{"formula": "Ta₂NbAsP₂", "sg": "Amm2, No. 38", "case": "uniaxial strain ∥ [001]: -2%", "xc": "TM", "electronic density of states near the Fermi level (within about 0.2 eV) [states/eV per atom]": 0.148, "total energy per atom referenced to zero strain [meV per atom]": 4.543, "uniaxial normal stress (compression negative) [GPa]": -4.388}
{"formula": "TaRh2Zn", "sg": "Pmmm", "xc": "r²SCAN+SOC", "electronic density of states near the Fermi level (within about 0.2 eV) [states/eV per atom]": 0.512, "mean carrier speed at the Fermi energy [10⁵ m/s]": 4.523}
{"formula": "SnSi₃C₂Ge₂", "sg": "Pmm2, No. 25", "xc": "optB88-vdW", "electronic density of states near the Fermi level (within about 0.2 eV) [states/eV per atom]": 0.302}
{"formula": "VTaRh6", "sg": "P4/mmm", "xc": "HSEsol", "electronic density of states near the Fermi level (within about 0.2 eV) [states/eV per atom]": 0.334}
{"formula": "V₂B₃", "sg": "Cmcm, No. 63", "case": "uniaxial strain ∥ [100]: +1%", "xc": "DFT-PBEsol", "electronic density of states near the Fermi level (within about 0.2 eV) [states/eV per atom]": 0.393, "total energy per atom referenced to zero strain [meV per atom]": 1.197, "uniaxial normal stress (compression negative) [GPa]": 4.569}
{"formula": "C49 TiSi₂", "xc": "r²SCAN-L", "electronic density of states near the Fermi level (within about 0.2 eV) [states/eV per atom]": 0.260}
{"formula": "CSi3", "sg": "Fmm2", "xc": "DFT-r2SCAN", "electronic density of states near the Fermi level (within about 0.2 eV) [states/eV per atom]": 0.072}
{"formula": "MoAs₂", "sg": "Cmc2₁, No. 36", "xc": "vdW-DF-C09", "electronic density of states near the Fermi level (within about 0.2 eV) [states/eV per atom]": 0.208}
{"formula": "HfNbS₂Te₂", "sg": "P3m1, No. 156", "xc": "DFT-HSE06", "electronic density of states near the Fermi level (within about 0.2 eV) [states/eV per atom]": 0.476}
{"formula": "Au₂Ga₂Se₃Te", "sg": "R3m, No. 160", "xc": "r²SCAN+D4", "electronic density of states near the Fermi level (within about 0.2 eV) [states/eV per atom]": 0.344}
{"formula": "V₂RhGa", "sg": "P4/mmm, No. 123", "xc": "DFT-HSE06", "electronic density of states near the Fermi level (within about 0.2 eV) [states/eV per atom]": 0.728}
{"formula": "Sr₂CuZn", "sg": "R3m, No. 160", "xc": "vdW-DF3-opt2", "electronic density of states near the Fermi level (within about 0.2 eV) [states/eV per atom]": 0.659, "mean carrier speed at the Fermi energy [10⁵ m/s]": 5.062}
{"formula": "Zr2RuRh", "sg": "Fm-3m", "xc": "MS-PBEl", "electronic density of states near the Fermi level (within about 0.2 eV) [states/eV per atom]": 0.791, "mean carrier speed at the Fermi energy [10⁵ m/s]": 4.076}
{"formula": "HfSeH2", "sg": "Pmn21", "xc": "DFT-PBEsol", "electronic density of states near the Fermi level (within about 0.2 eV) [states/eV per atom]": 0.009}
{"formula": "FeAl", "sg": "Imma, No. 74", "xc": "r²SCAN+SOC", "electronic density of states near the Fermi level (within about 0.2 eV) [states/eV per atom]": 0.570, "maximum local spin moment [μB]": 2.378, "highest atom-resolved orbital moment mL in absolute value [μB]": 0.054, "measured": "FeAl (Pm-3m): ordered moment 0 μB (for Fe)"}
{"formula": "V₂ZnN", "sg": "R-3m, No. 166", "xc": "DFT-PBEsol", "electronic density of states near the Fermi level (within about 0.2 eV) [states/eV per atom]": 0.595, "mean carrier speed at the Fermi energy [10⁵ m/s]": 3.151, "Hill shear modulus [GPa]": 112.4, "aggregate Young's modulus Y (VRH) [GPa]": 280.0, "elastic stiffness c11 [GPa]": 371.4, "elastic stiffness c12 [GPa]": 69.08}
{"formula": "NbW₂S₄Te₂", "sg": "Cm, No. 8", "case": "at p = 1.5 GPa", "xc": "HISS", "electronic density of states near the Fermi level (within about 0.2 eV) [states/eV per atom]": 0.252}
{"formula": "YMgAl₄", "sg": "F-43m, No. 216", "xc": "N12", "electronic density of states near the Fermi level (within about 0.2 eV) [states/eV per atom]": 0.690}
{"formula": "CuTa2Sb3", "sg": "P-4m2", "xc": "DFT-PBEsol", "electronic density of states near the Fermi level (within about 0.2 eV) [states/eV per atom]": 0.552, "Hill shear modulus [GPa]": 82.38, "aggregate Young's modulus Y (VRH) [GPa]": 207.0, "elastic stiffness c11 [GPa]": 206.7, "elastic stiffness c12 [GPa]": 109.9, "elastic stiffness c13 [GPa]": 94.65}
{"formula": "Ni₃Zn₃Si", "sg": "R-3m, No. 166", "case": "in the Ni₃Zn₃Ga lattice", "xc": "WC", "remark": "doubtful", "electronic density of states near the Fermi level (within about 0.2 eV) [states/eV per atom]": 0.504}
{"formula": "Cr3Ge", "sg": "Pm-3n", "xc": "PBEsol+SOC", "electronic density of states near the Fermi level (within about 0.2 eV) [states/eV per atom]": 0.760}
{"formula": "In₇Sn₂", "sg": "P-31m, No. 162", "case": "+0.8% (11-20) biaxial strain", "xc": "DFT-r2SCAN", "remark": "doubtful", "electronic density of states near the Fermi level (within about 0.2 eV) [states/eV per atom]": 0.436}
{"formula": "YMnSi", "sg": "P4/nmm, No. 129", "xc": "r²SCAN+D3(BJ)", "electronic density of states near the Fermi level (within about 0.2 eV) [states/eV per atom]": 0.462, "spin polarisation near the Fermi level [%]": -69.16, "maximum local spin moment [μB]": 2.579}
{"formula": "HfTiZnIn", "sg": "P4mm, No. 99", "case": "-1.2% (001) biaxial strain", "xc": "rev-vdW-DF2", "electronic density of states near the Fermi level (within about 0.2 eV) [states/eV per atom]": 0.972, "mean carrier speed at the Fermi energy [10⁵ m/s]": 2.738, "total energy per atom referenced to zero strain [meV per atom]": 2.604, "direction-averaged in-plane stress σip (positive for tension) [GPa]": -1.904}